iridium oxide (IrO2) in P4_2/mnm; RPBE on r2SCAN geometries; E_f: -0.61 eV per atom; vs measured: formation enthalpy -58 kcal/mol (298 K)
tantalum phosphide (Ta3P) in P4_2/nbc; optB88-vdW//rev-vdW-DF2 (remark: not checked against measurements); E_f (from solid Ta and black phosphorus): -0.56 eV per atom
B2 ScZn in Pm-3m; RPBE//rev-vdW-DF2 (remark: not checked against measurements); E_f: -0.37 eV per atom; vs measured: formation enthalpy -83 kJ/mol, or -0.4301 eV/atom (298 K, high-temperature direct synthesis calorimetry)
Zr3Al2 in P42/mnm; r2SCAN+rVV10//rev-vdW-DF2; E_f: -0.45 eV per atom; vs measured: formation enthalpy -245 kJ/mol (tetragonal Al2Zr3 type (tP20), 298 K, solution calorimetry in liquid Al)
ζ-Nb2O5; RPBE//rev-vdW-DF2 (remark: not checked against measurements; has imaginary modes); E_f: -2.47 eV per atom; vs measured: Nb2O5 (phase not stated): formation enthalpy -463.2 kcal/mol, or -2.869 eV/atom (298 K)
boron carbide (B13C2); rev-vdW-DF2 (remark: not checked against measurements); E_f: -0.08 eV per atom
vanadium chloride (VCl3) in R-3; rev-vdW-DF2 (remark: not checked against measurements; has imaginary modes; open d shells are described poorly without a U); E_f: -1.42 eV per atom; vs measured: formation enthalpy -580.8 kJ/mol (298 K, standard value quoted from the CRC Handbook)
beta-PtI2; r2SCAN+rVV10//rev-vdW-DF2 (remark: not checked against measurements); E_f (from solid Pt and I₂ gas): -0.44 eV per atom
CsCl-type RuSi; r2SCAN+rVV10//rev-vdW-DF2; E_f: -0.66 eV per atom; vs measured: RuSi (phase not stated): formation enthalpy -67 kJ/mol, or -0.347 eV/atom (298 K)
γ′-AlNi3 in Pm-3m; r2SCAN+rVV10//rev-vdW-DF2; E_f: -0.42 eV per atom; vs measured: formation enthalpy -153 kJ/mol (298 K, Knudsen effusion mass spectrometry)
TiF2 in Fm-3m; optB88-vdW//rev-vdW-DF2 (remark: not checked against measurements; open d shells are described poorly without a U); E_f: -2.98 eV per atom
hcp MoH; optB88-vdW//rev-vdW-DF2 (remark: not checked against measurements); E_f: 0.03 eV per atom